HSE06 hybrid DFT predicts that PdGeS (Pca21) (+0.75% biaxial strain in the (010) plane) has a lattice constant a of 5.920 Å, a lattice constant b of 5.919 Å, a lattice constant c of 5.885 Å, a density of 6.800 g/cm³, a mean distance to the nearest neighbour of 2.354 Å and a shortest distance from Ge to its first shell of neighbours of 2.297 Å. r2SCAN+D3(BJ) predicts that C<sub>7</sub>H<sub>13</sub>Cl<sub>2</sub>N (P2<sub>1</sub>2<sub>1</sub>2<sub>1</sub>) (under 0.5 GPa pressure) has a lattice constant a of 7.879 Å, a lattice constant b of 9.283 Å, a lattice constant c of 11.13 Å, a density of 1.486 g/cm³, a mean distance to the nearest neighbour of 1.154 Å and a shortest distance from N to its first shell of neighbours of 1.060 Å. In experiments on C7H13Cl2N (P212121), a = 8.312, b = 9.493, c = 11.608 Å (293 K, diffraction, on the paper's own axes). HSE06 hybrid DFT gives LaLi<sub>2</sub>S<sub>4</sub>Y (I-4m2) a lattice constant a of 5.555 Å, a lattice constant c of 11.51 Å, a density of 3.458 g/cm³ and a mean distance to the nearest neighbour of 2.751 Å. DFT (PBEsol) predicts that Ge2N2O (Imm2) has a lattice constant a of 3.070 Å, a lattice constant b of 9.232 Å, a lattice constant c of 4.878 Å, a density of 4.546 g/cm³, a mean distance to the nearest neighbour of 1.793 Å and a shortest distance from O to its first shell of neighbours of 1.767 Å. r2SCAN meta-GGA predicts that CrTa<sub>11</sub> (Cmmm) (under 16 GPa pressure) has a lattice constant a of 4.521 Å, a lattice constant b of 13.56 Å, a lattice constant c of 6.422 Å, a density of 17.22 g/cm³, a mean distance to the nearest neighbour of 2.728 Å and a shortest distance from Cr to its first shell of neighbours of 2.689 Å. r2SCAN meta-GGA predicts that AsCuNP (I2<sub>1</sub>2<sub>1</sub>2<sub>1</sub>) has a lattice constant a of 4.717 Å, a lattice constant b of 5.757 Å, a lattice constant c of 8.597 Å, a density of 5.219 g/cm³ and a mean distance to the nearest neighbour of 1.987 Å. DFT (PBEsol) predicts that MnFe2Pt2Ni5 (P4mm) (-3.6% uniaxial strain along [001]) has a lattice constant a of 2.659 Å, a lattice constant c of 16.72 Å, a density of 11.95 g/cm³, a mean distance to the nearest neighbour of 2.480 Å, a shortest distance from Fe to its first shell of neighbours of 2.433 Å and a longest distance from Fe to its first shell of neighbours of 2.659 Å. DFT (PBEsol) predicts that Al<sub>6</sub>IrLa (P4/mmm) has a lattice constant a of 4.272 Å, a lattice constant c of 8.395 Å, a density of 5.342 g/cm³ and a mean distance to the nearest neighbour of 2.611 Å. r2SCAN meta-GGA predicts that Fe<sub>2</sub>PdTi<sub>3</sub> (P4/mmm) (under biaxial strain of +1% in the (001) plane) has a lattice constant a of 2.920 Å, a lattice constant c of 9.708 Å, a density of 7.255 g/cm³, a mean distance to the nearest neighbour of 2.584 Å, a shortest distance from Pd to its first shell of neighbours of 2.790 Å and a longest distance from Pd to its first shell of neighbours of 2.920 Å. r2SCAN meta-GGA predicts that Ba<sub>2</sub>FeO<sub>6</sub>Ru (I4/mmm) has a lattice constant a of 5.680 Å, a lattice constant c of 8.037 Å, a density of 6.757 g/cm³ and a mean distance to the nearest neighbour of 2.158 Å. r2SCAN meta-GGA predicts that Cu<sub>3</sub>IrTa<sub>4</sub> (Pmmm) has a lattice constant a of 3.844 Å, a lattice constant b of 3.966 Å, a lattice constant c of 7.891 Å, a density of 15.28 g/cm³, a mean distance to the nearest neighbour of 2.749 Å and a shortest distance from Ir to its first shell of neighbours of 2.762 Å. r2SCAN meta-GGA predicts that AsB<sub>2</sub>Sb (R3m) has a lattice constant a of 3.556 Å, a lattice constant c of 34.84 Å, a density of 5.700 g/cm³ and a mean distance to the nearest neighbour of 2.130 Å. DFT (PBEsol) predicts that IrMnNiV (Pmmm) (remark: doubtful) has a lattice constant a of 3.579 Å, a lattice constant b of 3.656 Å, a lattice constant c of 3.673 Å, a density of 12.32 g/cm³ and a mean distance to the nearest neighbour of 2.558 Å. r2SCAN meta-GGA gives GeSc2S2Te2 (Imm2) a lattice constant a of 5.491 Å, a lattice constant b of 5.745 Å, a lattice constant c of 11.17 Å, a density of 4.540 g/cm³, a mean distance to the nearest neighbour of 2.578 Å and a shortest distance from Sc to its first shell of neighbours of 2.519 Å. r2SCAN meta-GGA predicts that RhTa<sub>4</sub> (I4/m) (under biaxial strain of -3% in the (001) plane) has a lattice constant a of 6.967 Å, a lattice constant c of 3.439 Å, a density of 16.45 g/cm³, a mean distance to the nearest neighbour of 2.787 Å, a shortest distance from Ta to its first shell of neighbours of 2.787 Å and a longest distance from Ta to its first shell of neighbours of 2.800 Å. r2SCAN meta-GGA gives AuAgSn4 (P4/mmm) a lattice constant a of 4.729 Å, a lattice constant c of 6.824 Å, a density of 8.484 g/cm³ and a mean distance to the nearest neighbour of 2.909 Å. r2SCAN meta-GGA gives CO2 (Cc) a lattice constant a of 4.054 Å, a lattice constant b of 6.950 Å, a lattice constant c of 6.724 Å, a density of 3.087 g/cm³, a mean distance to the nearest neighbour of 1.386 Å and a β of the conventional cell of 91.52 °. Experiment gives CO2 (solid, Pa-3) a density of 1.56 g/cm³ (solid). r2SCAN+D3(BJ) gives C<sub>2</sub>H<sub>6</sub>N<sub>10</sub>S<sub>2</sub> (P-1) (under 6 GPa pressure) a lattice constant a of 5.446 Å, a lattice constant b of 5.345 Å, a lattice constant c of 6.657 Å, a density of 2.222 g/cm³, a mean distance to the nearest neighbour of 1.248 Å and a shortest distance from N to its first shell of neighbours of 1.036 Å. r2SCAN meta-GGA predicts that Ru2PdNi3GeSi2 (Ama2) (at 6 GPa) has a lattice constant a of 7.383 Å, a lattice constant b of 10.02 Å, a lattice constant c of 5.869 Å, a density of 9.383 g/cm³, a mean distance to the nearest neighbour of 2.317 Å and a shortest distance from Pd to its first shell of neighbours of 2.508 Å. HSE06+D3 predicts that C18H15NO2 (P21) (at 1.5 GPa) has a lattice constant a of 10.15 Å, a lattice constant b of 5.848 Å, a lattice constant c of 10.33 Å, a density of 1.505 g/cm³, a mean distance to the nearest neighbour of 1.163 Å and a shortest distance from O to its first shell of neighbours of 1.225 Å. As measured, C18H15NO2 (P21) has a = 10.494, b = 6.123, c = 10.705 Å (single crystal, 193 K, single-crystal XRD, on the paper's own axes). HSE06 hybrid DFT gives ordered Mg<sub>0.5</sub>Cd<sub>0.25</sub>Zn<sub>0.25</sub>Te (I-42m) (under biaxial strain of -1% in the (001) plane) a lattice constant a of 6.347 Å, a lattice constant c of 25.89 Å, a density of 4.691 g/cm³, a mean distance to the nearest neighbour of 2.720 Å, a shortest distance from Te to its first shell of neighbours of 2.669 Å and a longest distance from Te to its first shell of neighbours of 2.825 Å. r2SCAN meta-GGA gives W2Ru4IrPt intermetallic (#5) (ordered, space group Amm2) a lattice constant a of 5.510 Å, a lattice constant b of 9.444 Å, a lattice constant c of 4.377 Å, a density of 16.90 g/cm³ and a mean distance to the nearest neighbour of 2.678 Å. HSE06 hybrid DFT gives ordered Sr<sub>0.5</sub>Ca<sub>0.5</sub>Mg<sub>2</sub>Al<sub>2</sub>N<sub>4</sub> (P1) a lattice constant a of 5.983 Å, a lattice constant b of 5.993 Å, a lattice constant c of 6.568 Å, a density of 3.391 g/cm³, a mean distance to the nearest neighbour of 1.997 Å and a shortest distance from Sr to its first shell of neighbours of 2.663 Å. r2SCAN meta-GGA gives CrO<sub>12</sub>W<sub>3</sub> (Cm) (under 15 GPa pressure) a lattice constant a of 10.34 Å, a lattice constant b of 10.38 Å, a lattice constant c of 3.780 Å, a density of 6.516 g/cm³, a mean distance to the nearest neighbour of 1.746 Å and a shortest distance from O to its first shell of neighbours of 1.593 Å.